CaTiNi2 [#123] was studied in r2SCAN meta-GGA, where its computed band gap equals 0.00 eV.

Within SevenNet-l3i5 (machine-learned potential), Tl2PdHgBr6 [#12] is found to have a lowest optical phonon at the zone centre (negative if imaginary) of 10.25 cm⁻¹.

Within TPSSh, InAl5As6 [#156] is found to have a computed band gap of 1.73 eV.

Li2ClBr [R-3m] was studied in HSE06 hybrid DFT, where its lattice constant a equals 3.748 Å, its lattice constant c equals 18.34 Å, its density equals 2.885 g/cm³ and its mean distance to the nearest neighbour equals 2.627 Å.

BaZnAsI [#166] was studied in PBEsol+D3(BJ), where its hole mass (harmonic mean over directions) equals 0.295 m_e.

Within r2SCAN meta-GGA, NaBr [#136] (remark: doubtful: two programs disagree under PBEsol) is found to have a lattice constant a of 7.751 Å and a lattice constant c of 4.829 Å.

Within MACE-MPA-0 (machine-learned potential), MgNiO2 [#141] (biaxial ε∥ = +2%, (001) plane) (remark: not the ground state) is found to have a volume of 9.9 Å³/atom.

Within DFT (PBEsol), HfZrCO [#160] is found to have a volume of 12.3 Å³/atom.

Within LDA+U, Ti2SiO [#160] is found to have a density of states within about 0.2 eV of the Fermi level of 0.679 states/eV per atom and a mean Fermi velocity of 2.472 10⁵ m/s.

Within r2SCAN meta-GGA, Hf2ZrAl3 [#65] is found to have a density of states within about 0.2 eV of the Fermi level of 0.669 states/eV per atom.

Within PET-OMat-S (machine-learned potential), ZrNiSi2 [#99] is found to have an energy of formation of -0.53 eV/atom.

Within PET-OMat-S (machine-learned potential), Mn3Fe2RuNi3Ga3 [#44] is found to have a shear modulus (Hill average) of 77.57 GPa, a Young's modulus (Hill average) of 204.1 GPa, a highest zone-centre vibration of the computed cell of 282.1 cm⁻¹, an energy of mixing from MnRuNiGa and MnFeNiGa in the F-43m structure of -4.903 meV/atom, a Poisson's ratio (Hill average) of 0.315 and a longitudinal speed of sound in a polycrystal of 5.779 km/s.

Pd9Al2Cd [P-3m1] was studied in r2SCAN+rVV10, where its volume equals 14.8 Å³/atom.

Na5Li3S4 [#6] was studied in DFT (PBEsol) (remark: doubtful: the cell and its end members may not have kept one structure), where its energy of mixing from Li2S and Na2S in the Pnma structure equals 7.343 meV/atom.

Within SCAN, Ni4InSn7 [#215] is found to have a volume of 19.6 Å³/atom.

3C-SiC [#216] (biaxial ε∥ = +0.5%, (110) plane) was studied in r2SCAN meta-GGA, where its lowest optical phonon at the zone centre (negative if imaginary) equals 786.2 cm⁻¹.

Lu2Ga2P2SbAs [P2] (on the lattice of In2Ga2P2SbAs) was studied in N12, where its computed band gap equals 0.37 eV.

Within MACE-MPA-0 (machine-learned potential), TiAl [Cmcm] is found to have a highest zone-centre vibration of the computed cell of 362.2 cm⁻¹.

Hf2CrN3 [#71] was studied in DFT (PBEsol), where its net moment equals 0.36 μB/atom.

Within MACE-MPA-0 (machine-learned potential), WTaNbRu3 [#99] is found to have a volume of 15.7 Å³/atom.

calcium ferrite-type SrIn2O4 (biaxial ε∥ = -3%, (010) plane) was studied in DFT (PBEsol), where its static permittivity equals 13.6. Experiment gives unstrained SrIn2O4 (Pnma) a static permittivity of 12.3 (polycrystal, 96.5% dense, microwave dielectric measurement).

MgCd2Se2Te [#44] (keeping the MgZn2Se2Te lattice) was studied in HSE06 hybrid DFT, where its computed band gap equals 2.36 eV.

Within r2SCAN meta-GGA, EuGe2 [#139] is found to have a volume of 26.1 Å³/atom.

NaBaBi [#216] was studied in PBEsol+D3(BJ), where its energy of formation equals -0.68 eV/atom.

Within GW (G0W0@HSE06), B2CSe [#122] is found to have a computed band gap of 1.87 eV.

Within MACE-MPA-0 (machine-learned potential), Mg3Zn2O5 [#12] is found to have a bulk modulus of 159 GPa.

Within MACE-MPA-0 (machine-learned potential), Li2HgTe2 [#139] (remark: without LO-TO splitting) is found to have a top optical phonon of 192 cm-1.

Within B3LYP, MnGa2Se4 [#82] (biaxial ε∥ = -3.6%, (001) plane) is found to have a lowest optical phonon at the zone centre (negative if imaginary) of 76.04 cm⁻¹.

Within MACE-MPA-0 (machine-learned potential), SnGeO4 [#47] is found to have a volume of 11.2 Å³/atom.

Within r2SCAN+SOC, NbMo4Si [#38] (under uniaxial strain of +1% in the [001] direction) is found to have a computed band gap of 0.00 eV.

Zn2Si [#164] (keeping the Zn2Ga lattice) was studied in rSCAN, where its density of states within about 0.2 eV of the Fermi level equals 0.290 states/eV per atom and its mean Fermi velocity equals 12.44 10⁵ m/s.

Within MS1, Sn6SiO8 [F-43m] is found to have a median energy of the optical transitions of 5.010 eV.